DFT results

According to G₀W₀@r²SCAN (with r²SCAN's spin-orbit coupling added), Bi$_5$As$_{11}$O$_{23}$ (space group P1) has a computed lowest direct G₀W₀ quasiparticle gap including SOC of 3.42 eV and a computed G0W0+SOC direct–fundamental gap difference of 0.05 eV. At the r²SCAN+rVV10 level, the (01$\bar{1}$2) surface of Ag$_3$Br$_4$ (space group R$\bar{3}$m) (remark: perhaps lowered by a distortion) shows an E$_{surf}$ of 0.30 J/m2. At the r²SCAN+rVV10 level, CuHgBeAlTe4 (space group I-4) shows a static permittivity ε$_s$ in the screened Coulomb potential of a point charge of 12.2. At the HSE06 hybrid DFT level, Dy$_3$YN$_4$ (space group P6$_3$/mmc) (remark: 4f levels left out) shows a computed energy gap of 1.53 eV. At the r²SCAN+rVV10 level, the (100) surface of Sr$_2$Pd$_2$In (space group C2/c) shows an E$_{surf}$ of 0.87 J/m2. At the r²SCAN+U level, BeNiP$_2$O$_7$ (space group C2) shows a ΔE$_f$ of -2.25 eV per atom. According to r²SCAN+U, Cu$_5$AuGe$_5$BO$_{18}$ (space group P1) has a ΔE$_f$ of -1.39 eV per atom. At the r²SCAN+rVV10 level, the (102) surface of CuAlSi$_2$N$_4$ (space group I$\bar{4}$) (remark: may be polar) shows an E$_{surf}$ of 2.72 J/m2. According to r2SCAN meta-GGA, KRh$_8$Ga$_6$Bi$_2$ (space group P4/mmm) has a volume per atom of 17.5 Å³ per atom. According to r²SCAN+U ΔSCF, scaled to measurement, Li3GdI6 (space group C2/m) has an estimated lowest 4f→5d absorption energy of Ce³⁺ of 3.20 eV. At the r²SCAN+rVV10 level, the (321) surface of PdP$_4$F$_{12}$ (space group I$\bar{4}$3m) shows an E$_{surf}$ of 0.11 J/m2. At the r²SCAN+rVV10 level, CuIn$_2$AsTe$_2$ (space group I$\bar{4}$m2) shows a shear modulus of elasticity of 24 GPa and an E of 62 GPa. At the r2SCAN meta-GGA level, PbIn$_6$Hf(BO$_3$)$_8$ (space group R$\bar{3}$) shows a bulk modulus B$_0$ of 157 GPa. According to HSE06 hybrid DFT, Cu2MgHfO4 (space group Pnnm) has a computed minimum direct band gap of 3.69 eV and a computed E$_g$ (with SOC) of 3.59 eV. According to r2SCAN meta-GGA, Cs6SnO (space group C2/m) has a volume per atom of 61.8 Å³ per atom. According to HSE06 hybrid DFT, Li3SrAlO4 (space group P-1) has a computed energy gap of 6.34 eV. At the HSE06 hybrid DFT level, ScVO4 (space group C2/m) shows a computed energy gap of 4.40 eV. As measured, ScVO4 (I41/amd) has an optical gap of 3.49 eV (77 K, lowest band of the luminescence excitation spectrum). At the r²SCAN+U+rVV10 level, Cu$_2$AlSi$_4$O$_{11}$(OH) (space group P1) shows a computed energy gap of 2.31 eV. At the r2SCAN meta-GGA level, Sr$_4$Sb$_6$O$_{19}$ (space group I4$_1$/amd) shows a net spin moment of 0.00 μ_B/atom. At the r2SCAN meta-GGA level, Lu7SnW11SbO48 (space group P1) shows a volume per atom of 19.7 Å³ per atom. According to r2SCAN meta-GGA, CeTh$_3$O$_8$ (space group Pm$\bar{3}$m) has a net spin moment of 0.00 μ_B/atom. At the r2SCAN meta-GGA level, the (100) surface of L10 CoNi shows a WF of 4.52 eV. At the G₀W₀@r²SCAN level, Mg4As2O (space group I4/mmm) (start: r²SCAN) shows a smallest vertical quasi-particle gap at the G₀W₀ level with an r²SCAN reference of 2.77 eV and an energy of the minimum direct gap above E$_g$ in r²SCAN-based G₀W₀ of 0.37 eV. At the r2SCAN meta-GGA level, MnHf$_4$N$_5$ (space group I4/m) shows a ρ$_{calc}$ of 12.17 g cm⁻³, a formation energy ΔE$_{cp}$ relative to the most competing phases of 21 meV/atom, a cohesive energy of the solid of 6.94 eV per atom and an electronic DOS g(E$_F$) of 0.19 per eV per atom.